Calculated properties

the Hubbard-I limit (on PBEsol, with multiplets scaled to measurement) run on A-type neodymium(III) oxide finished: f-ion valence in the Hubbard-I approximation = 3, energy to transfer an electron from the valence band to the f shell (Hubbard-I) = 5.5 eV
the Hubbard-I limit (on PBEsol, with multiplets scaled as the lanthanides' are) run on hexagonal NaU2Hf4P7 (P-6m2) finished: f-ion valence in the Hubbard-I approximation = 4, energy to transfer an electron from the valence band to the f shell (Hubbard-I) = 0.1 eV
the Hubbard-I limit (on PBEsol, with multiplets scaled to measurement) run on monoclinic Eu2MoO6 (C2/c) finished: f-ion valence in the Hubbard-I approximation = 3, energy to transfer an electron from the valence band to the f shell (Hubbard-I) = 3.3 eV